DFT results

* cubic BaTiO3 in Pm-3m, -2.4% biaxial strain in the (001) plane: PBE0 calculated VBM–CBM gap 3.98 eV; vs measured: unstrained BaTiO3 (Pm-3m): band gap = 3.41 eV (thermal gap from high-temperature equilibrium conductivity (above 600 C), conductivity minimum vs PO2)
* Hf2TiSiO8 in I-4m2: GGA-PBEsol B_0 217 GPa
* ordered ZnSe0.5Te0.5 in Pm, ordered Pm structure with 44% unlike-atom pairs: GGA-PBE (remark: doubtful: it includes the strain energy of another functional's geometry) formation energy from the elements -0.55 eV atom⁻¹
* dhcp Pd: PET-OMAD-S (machine-learned potential) volume per atom 14.6 Å^3/atom; vs measured: Pd (Fm-3m): volume = 14.75 Å³/atom (diffraction)
* Nb8CN7 in C2/m, uniaxial [100] strain of +1%, laterally clamped: optB88-vdW calculated VBM–CBM gap 0.00 eV
* GeSi2N4 in Pm, +1% biaxial strain in the (001) plane: PET-OMat-S (machine-learned potential) E_strain 2.861 meV/atom, avg. in-plane stress (+ = tension) 3.989 GPa
* TiMoS2Se2 in P3m1, lattice fixed to that of WMoS2Se2: PBE+D3(BJ) DOS(E_F) 0.222 states/eV per atom
* In2GaAlO6 in P-6m2, -1.6% uniaxial deformation along [0001]: SCAN calculated minimum direct band gap 2.467 eV
* In3AgSn in Cm: GGA-PBEsol formation energy from the elements 0.02 eV atom⁻¹
* Ca2PbBr6 in P-3m1: GGA-PBE (remark: without LO-TO splitting) highest-frequency Γ mode without LO–TO splitting 183 cm-1
* GeSi2O6 in C222, uniaxial [001] strain of +1%, laterally clamped: GGA-PBE electron effective mass m* 0.54 m₀
* Fe5Co2 in C2/m: GGA-PBEsol D_calc 8.572 g/cm³, nearest-neighbor distance averaged over all atoms 2.419 Å, lattice parameter along the a axis 8.859 Å, lattice parameter b 2.797 Å, lattice parameter c 6.273 Å, β (conventional cell) 98.25 °
* Y2Sn2O5Se2 in I4/mmm, at a pressure of 4 GPa: GGA-PBEsol lattice parameter along the a axis 3.866 Å, lattice parameter c 24.09 Å, D_calc 6.025 g/cm³, nearest-neighbor distance averaged over all atoms 2.232 Å, ⟨d⟩ from the Sn site to its 5 NNs 2.014 Å
* MgO in Fm-3m: rev-vdW-DF2 electron effective mass m* 0.35 m₀
* HfSnSe2Te2 in P3m1, on the lattice of HfPtSe2Te2: rev-vdW-DF2 D(E) averaged from about 0.2 eV below to about 0.2 eV above E_F 0.236 states/eV per atom
* Al2O3 in R3m, (0001) in-plane biaxial strain of +1.5%, no out-of-plane cell relaxation: SevenNet-l3i5 (machine-learned potential) E_strain 7.537 meV/atom, avg. in-plane stress (+ = tension) 8.340 GPa